SrNiCu2 (space group R3m), neutral C interstitial, 32-atom cell by HSE06 → mean density of states in a window of roughly ±0.4 eV centred on EF 0.367 states/eV per atom
Au2 Pt1 Zn1 (space group P4/mmm), neutral vacant gold site (Va_Au), 32-atom cell, from the pure elements by PET-OMat-S (machine-learned potential) → E_form 0.70 eV
Ruddlesden-Popper Sr₃Fe₂O₆(101) surface, 3.7 Å film by r²SCAN (remark: not the ground state) → valence band maximum below the vacuum level 4.43 eV
macedonite (lead titanate), substitutional tin on the lead site (Sn_Pb), 1 in 8 by r²SCAN → cell parameter a 3.833 Å, lattice parameter c 4.528 Å, average bond length at the dopant site (8 nearest neighbors) 2.611 Å, relative variation of the volume per atom 0.451 %
Al6 Mn1 (space group Cmcm) by HSEsol → mean density of states in a window of roughly ±0.4 eV centred on EF 0.215 states/eV per atom
Al1 La1 Pd4 (space group Cmmm), neutral native lanthanum interstitial (Laᵢ), 36-atom cell, from the pure elements by TM (remark: doubtful: it includes the strain energy of another functional's geometry) → E_form 1.64 eV
ordered Hf₀.₅Zr₀.₅Al₂ (space group F4̄3m) by PBEsol → mean density of states in a window of roughly ±0.4 eV centred on EF 0.376 states/eV per atom
calcium titanate-type magnesium aluminate by SevenNet-0+D3(BJ) (machine-learned potential) → bulk modulus 208 GPa [experiment: bulk modulus 204 GPa (powder, X-ray diffraction in a helium-loaded diamond anvil cell)]
RbCoBiCl6 (space group P312), (11-20) surface, 6.7 Å film by r2SCAN+rVV10 → net magnetic moment μ 0.33 μB per atom
Pt5Pd3 (space group P4/mmm), (110) surface, 3.9 Å film by optB88-vdW (remark: doubtful: it includes the strain energy of another functional's geometry) → surface energy 2.00 J m-2
Cu14 Ge1 Zn1 (space group Amm2) by SG4 → mean density of states in a window of roughly ±0.4 eV centred on EF 0.310 states/eV per atom
chalcopyrite zinc tin arsenide, substitutional titanium on the tin site (Ti_Sn), 10% Ti by HSE06 → cell parameter a 5.870 Å, lattice parameter c 11.75 Å, average bond length at the dopant site (4 nearest neighbors) 2.483 Å, relative variation of the volume per atom -0.837 %
Y3Ru2Ge4 (space group C2/m) by PBEsol → ΘD (elastic) 348.7 K
Sb3 Se2 Te2 (space group C2/m) by r²SCAN → formation energy from the elements -0.12 eV atom⁻¹
Bi2 S2 Te1 (space group R3̄m) by MACE-MPA-0+D3(BJ) (machine-learned potential) → wavenumber of the lowest-lying optical phonon at the Brillouin zone centre (negative if imaginary) 43.83 cm-1
Ba5 Mg1(110) surface (space group P4/mmm), 12.3 Å film by r²SCAN → mean density of states in a window of roughly ±0.2 eV centred on EF 1.508 states/eV per atom
Cu1 Nb1 Pt1 (space group P6̄m2), neutral vacant platinum site (Va_Pt), 36-atom cell, from the pure elements by optPBE-vdW (remark: doubtful: it includes the strain energy of another functional's geometry) → E_form 1.53 eV
PtNiCu3 (space group Imm2), (110) surface, 8.4 Å film by OFR2 → E_vac − EF 5.07 eV
Nb₂GaC (niobium gallium carbide) (space group R3̄m), (112̄0) face, 9.4 Å film by r2SCAN+D3(BJ)-ATM → mean density of states in a window of roughly ±0.2 eV centred on EF 0.537 states/eV per atom
HfNi2Te3 (space group C2/m), (001) surface, 7.1 Å film by PBEsol → E_vac − EF 4.66 eV
MgRuNiAl (space group F-43m), neutral Al-on-Ni antisite, 32-atom cell by optB86b-vdW → mean density of states in a window of roughly ±0.4 eV centred on EF 0.343 states/eV per atom
W7Ag (space group Cmmm), (100) surface, 6.3 Å film by PBEsol → surface energy 3.60 J m-2
Au1 Br3 Cs4 (space group Cmmm), neutral bromine on the gold site (Br_Au), 32-atom cell, from the pure elements by PBEsol → E_form -3.59 eV
Co2Au10In3Sn (space group Cm) by HSE06 → mean density of states in a window of roughly ±0.4 eV centred on EF 0.258 states/eV per atom, spin polarisation near the Fermi level -2.41 %, largest atomic spin magnetic moment 2.007 Bohr magnetons
ordered Ba₀.₀₆₂₅Sr₀.₉₃₇₅ (space group P4/mmm), neutral vacant strontium site (Va_Sr) (site 3 of 7), 32-atom cell, Sr-rich by PBEsol → E_form 1.09 eV
Br6 Po1 Rb2 (space group Fm3̄m) by PBEsol → isotropic Poisson ratio (VRH) 0.287, isotropic aggregate VP 2.149 km s⁻¹, transverse wave speed cT in a polycrystalline solid 1.173 km s⁻¹, ΘD (elastic) 118.9 K
Al2 As3 In1 (space group Cmc2₁), neutral vacant arsenic site (Va_As) (next to 3 Al and 1 In), 36-atom cell by HSE06 (remark: doubtful: a hybrid seldom loses a moment, so this one has probably kept a false state from its start) → computed maximum bandgap in the neighbourhood of the Fermi energy 1.212 eV, computed gap between the highest occupied and lowest unoccupied levels 0.000 eV, net spin magnetization integrated over the cell 0.000 Bohr magnetons, largest atomic spin magnetic moment 0.000 Bohr magnetons
Ca1 In2 La1 Pt4 (space group P6̄m2), substitutional silver on the platinum site (Ag_Pt) (next to 3 Ca, 3 In, 1 La and 4 Pt), 1 in 16 by vdW-DF3-opt2 → mean density of states in a window of roughly ±0.4 eV centred on EF 0.454 states/eV per atom
Pd1 Sc1 Y1(101̄0) surface (space group P6̄2m), 6.1 Å film by PBEsol → computed energy gap 0.00 eV
Cu2 Ti1, (101̄0) surface slab, about 7 Å thick, with Ag for the outermost Cu by MS1 → mean density of states in a window of roughly ±0.2 eV centred on EF 0.922 states/eV per atom
ε-dititanium nitride(101) surface, 5.1 Å film by r²SCAN → E_vac − EF 2.96 eV
Co2 Cu5(101) surface (space group I4/mmm), 10.0 Å film by vdW-DF-cx (remark: doubtful: it includes the strain energy of another functional's geometry) → surface energy 2.63 J m-2